First-principles data

zinc-blende SiGe
functional: Tersoff (force field)
isotropic shear modulus μ (Hill approximation): 56.95 GPa
polycrystalline Young's modulus (Hill): 140.1 GPa
enthalpy of mixing ΔH<sub>mix</sub> with respect to pure Fd-3m germanium and Fd-3m silicon: 8.959 meV per atom
VRH Poisson's ratio: 0.230
aggregate compressional wave velocity V<sub>P</sub>: 6.424 km/s
transverse acoustic velocity v<sub>T</sub> in polycrystalline form: 3.806 km/s

HgPb<sub>3</sub>SeTe<sub>3</sub> (space group Amm2, no. 38)
functional: PBEsol
remark: doubtful
isotropic shear modulus μ (Hill approximation): 17.13 GPa
polycrystalline Young's modulus (Hill): 43.46 GPa
VRH Poisson's ratio: 0.268
aggregate compressional wave velocity V<sub>P</sub>: 2.541 km/s
transverse acoustic velocity v<sub>T</sub> in polycrystalline form: 1.430 km/s
Debye temperature from elastic wave velocities: 149.5 K

CaSi<sub>4</sub> (space group Fmmm, no. 69)
functional: MACE-MPA-0 (machine-learned potential)
remark: doubtful
isotropic shear modulus μ (Hill approximation): 20.06 GPa
polycrystalline Young's modulus (Hill): 55.15 GPa
highest Gamma-point phonon wavenumber of the calculated cell: 295.2 cm⁻¹
VRH Poisson's ratio: 0.375
aggregate compressional wave velocity V<sub>P</sub>: 6.037 km/s
transverse acoustic velocity v<sub>T</sub> in polycrystalline form: 2.702 km/s

Cu<sub>2</sub>NiCo<sub>3</sub> (space group C2/m, no. 12)
functional: EAM (force field)
isotropic shear modulus μ (Hill approximation): 66.79 GPa
polycrystalline Young's modulus (Hill): 176.1 GPa
VRH Poisson's ratio: 0.318
aggregate compressional wave velocity V<sub>P</sub>: 5.311 km/s
transverse acoustic velocity v<sub>T</sub> in polycrystalline form: 2.742 km/s
Debye temperature from elastic wave velocities: 407.4 K

Cu<sub>5</sub>Ni<sub>2</sub> (space group C2/m, no. 12)
functional: EAM (force field)
isotropic shear modulus μ (Hill approximation): 56.84 GPa
polycrystalline Young's modulus (Hill): 151.2 GPa

Ti<sub>2</sub>RbCP (space group P4mm, no. 99)
functional: PET-OMat-S (machine-learned potential)
isotropic shear modulus μ (Hill approximation): 16.45 GPa
polycrystalline Young's modulus (Hill): 44.32 GPa
elastic constant C<sub>11</sub>: 108.8 GPa
elastic constant C<sub>12</sub>: 71.13 GPa
elastic constant C<sub>13</sub>: 13.38 GPa
elastic constant C<sub>33</sub>: 63.99 GPa

Pt<sub>5</sub>PdGe<sub>3</sub> (space group Amm2, no. 38)
functional: PET-OMAD-S (machine-learned potential)
isotropic shear modulus μ (Hill approximation): 37.64 GPa
polycrystalline Young's modulus (Hill): 106.1 GPa
highest Gamma-point phonon wavenumber of the calculated cell: 250.7 cm⁻¹
enthalpy of mixing ΔH<sub>mix</sub> from the P-62m end members Pd<sub>2</sub>Ge and Pt<sub>2</sub>Ge: 1.212 meV per atom

cubic BAs (space group F-43m)
functional: LDA
isotropic shear modulus μ (Hill approximation): 135.4 GPa
polycrystalline Young's modulus (Hill): 309.1 GPa
elastic constant C<sub>11</sub>: 288.9 GPa
elastic constant C<sub>12</sub>: 70.77 GPa
elastic constant C<sub>44</sub>: 156.5 GPa
VRH Poisson's ratio: 0.141
experiment: shear modulus 128 GPa (cubic), Young's modulus 388 GPa (cubic, single crystal), C11 285 GPa (cubic, single crystal, 298 K), C12 79.5 GPa (zinc blende, single crystal, from C11 and literature bulk modulus), C44 149 GPa (zinc blende, single crystal, 300 K, picosecond ultrasonics with literature bulk modulus), Poisson's ratio 0.22 (cubic)

GaP
functional: SevenNet-0 (machine-learned potential)
isotropic shear modulus μ (Hill approximation): 27.47 GPa
polycrystalline Young's modulus (Hill): 73.01 GPa
elastic constant C<sub>11</sub>: 100.2 GPa
elastic constant C<sub>12</sub>: 56.59 GPa
elastic constant C<sub>44</sub>: 32.06 GPa
VRH Poisson's ratio: 0.329
experiment: shear modulus 55.3 GPa (isotropic average of measured elastic constants), Young's modulus 139 GPa (polycrystal, 298 K), C11 141.2 GPa (zincblende, single crystal, 300 K, n-type, 1-8e16 cm-3), C12 62.53 GPa (zincblende, single crystal, 300 K, n-type, 1-8e16 cm-3), C44 70.47 GPa (single crystal, 300 K), Poisson's ratio 0.307 (zincblende)

NiCu6 (space group C2/m)
functional: PET-OMat-S (machine-learned potential)
isotropic shear modulus μ (Hill approximation): 55.86 GPa
polycrystalline Young's modulus (Hill): 149.3 GPa
VRH Poisson's ratio: 0.337
aggregate compressional wave velocity V<sub>P</sub>: 5.023 km/s
transverse acoustic velocity v<sub>T</sub> in polycrystalline form: 2.492 km/s
Debye temperature from elastic wave velocities: 367.8 K

NaH (space group Fm-3m, no. 225)
functional: PW91
isotropic shear modulus μ (Hill approximation): 19.35 GPa
polycrystalline Young's modulus (Hill): 45.43 GPa
elastic constant C<sub>11</sub>: 43.72 GPa
elastic constant C<sub>12</sub>: 12.94 GPa
elastic constant C<sub>44</sub>: 22.56 GPa
VRH Poisson's ratio: 0.174

AlSb
functional: PBE
isotropic shear modulus μ (Hill approximation): 28.93 GPa
polycrystalline Young's modulus (Hill): 72.67 GPa
elastic constant C<sub>11</sub>: 77.06 GPa
elastic constant C<sub>12</sub>: 35.94 GPa
elastic constant C<sub>44</sub>: 36.36 GPa
VRH Poisson's ratio: 0.256
experiment: shear modulus 33 GPa (polycrystal, 298 K), Young's modulus 79.4 GPa (zincblende, isotropic polycrystal average), C11 89.4 GPa (ZnS type, single crystal, adiabatic), C12 43.4 GPa, C44 41.6 GPa (cubic ZnS structure), Poisson's ratio 0.268 (isotropic average of measured elastic constants)